First-principles data

Experiment gives unstrained PbTiO3 (P4mm) a volume of 12.62 Å³/atom (298 K, diffraction). tetragonal PbTiO3 (space group P4mm) (+1.6% uniaxial strain along [110]) was studied in LDA, where its cell volume per atom equals 12 A^3/atom.
Within PET-MAD-S 1.6 (machine-learned potential), In7GaZrSe7 (space group P3m1) (remark: doubtful: it includes the strain energy of another functional's geometry) is found to have an E_form of -0.6 eV/atom.